Simulation summary

wolframite NiWO₄
functional: r2SCAN+rVV10
remark: not the ground state
highest spin magnetic moment among all atomic sites: 1.671 Bohr magnetons
lab value: ordered moment = 2.25 μB (single crystal, for Ni, single-crystal neutron diffraction)

NdHI2 [P63/mmc], +1.5% shear strain between [11-20] and [0001]
functional: r2SCANh
highest spin magnetic moment among all atomic sites: 2.717 Bohr magnetons

NaRuF₆ [No. 148], -1% isotropic strain within the (0001) plane
functional: DFT-HSE06
remark: doubtful: it relaxed to a cell whose proportions differ from the given one's by over 8%
highest spin magnetic moment among all atomic sites: 1.895 Bohr magnetons
strain-induced change in total energy: 0.070 meV/atom
half-trace of the in-plane stress tensor (compression negative): -0.042 GPa

CeCuOSe [P4/nmm]
functional: DFT-HSE06
highest spin magnetic moment among all atomic sites: 0.923 Bohr magnetons